Computed values

[r2SCAN] Ti2CrRu (Fm-3m, No. 225): volume = 15 Å³/atom
[PBEsol] A-type La2O3, -2% uniaxial strain along [11-20]: volume = 16 Å³/atom; vs experimental value: unstrained La2O3 (Ia-3): volume = 18.62 Å³/atom (diffraction)
[PET-OMat-S+D3(BJ) (machine-learned potential)] C9H5N (P-1, No. 2), at 1 GPa: volume = 10 Å³/atom; vs experimental value: C9H5N (P-1) at ambient pressure: volume = 11.57 Å³/atom (173 K, diffraction)
[r2SCAN+D3(BJ)] SrBi2O4 (C2/m, No. 12): volume = 18 Å³/atom
[PBEsol] Ru3Ni (P63/mmc), at 8 GPa: volume = 12 Å³/atom
[PBEsol] CoAg4Cu3 (P3m1, No. 156): volume = 14 Å³/atom
[r2SCAN] H2V2O5 (C2/m, No. 12), +1.2% biaxial strain in the (001) plane: volume = 9 Å³/atom
[PBEsol] Hf3ScGe4Sb4 (Amm2, No. 38): volume = 20 Å³/atom
[WC] Fe4Rh (I4/m, No. 87): volume = 12 Å³/atom
[r2SCAN+D3(BJ)] C4H5N3O2 (P1, No. 1), at 8 GPa: volume = 7 Å³/atom; vs experimental value: C4H5N3O2 (P1) at ambient pressure: volume = 9.69 Å³/atom (105 K, diffraction)
[PBEsol] SnMg5Se4Te2 (P3m1, No. 156): volume = 30 Å³/atom
[r2SCAN+D3(BJ)] C9H6CrO3 (P21/m, No. 11), at 3 GPa: volume = 9 Å³/atom; vs experimental value: C9H6CrO3 (P21/m) at ambient pressure: volume = 11.10 Å³/atom (100 K, diffraction)
[r2SCAN] Al4NAs3 (Amm2, No. 38): volume = 19 Å³/atom
[PBEsol] PbHg3SSe3 (P3m1, No. 156), -4.5% biaxial strain in the (0001) plane: volume = 29 Å³/atom
[PET-OMAD-S (machine-learned potential)] HfSn2TiS8 (C2/m): volume = 22 Å³/atom
[PBEsol] BAs (P42/mnm): volume = 14 Å³/atom; vs experimental value: BAs (F-43m): volume = 13.63 Å³/atom (diffraction)
[HSE06] HfZrPtCo (F-43m, No. 216): volume = 18 Å³/atom
[PBEsol] NiAu8 (I4/mmm, No. 139), -1% uniaxial strain along [100]: volume = 16 Å³/atom
[EAM (force field)] CoAl6 (R-3m, No. 166): volume = 16 Å³/atom
[MACE-MPA-0 (machine-learned potential)] LaIrSbO6 (P312, No. 149), -4.5% biaxial strain in the (0001) plane: volume = 14 Å³/atom
[r2SCAN] Ga2GeO5 (Pnnm, No. 58), at 20 GPa: volume = 11 Å³/atom
[r2SCAN] MgCd4S4Te (R3m), +1.2% uniaxial strain along [0001]: volume = 27 Å³/atom
[PET-OMat-S (machine-learned potential)] MoCr3Al2C2 (P3m1, No. 156): volume = 12 Å³/atom
[r2SCAN+rVV10] Y2Ni3SnGe4 (P-4m2, No. 115): volume = 17 Å³/atom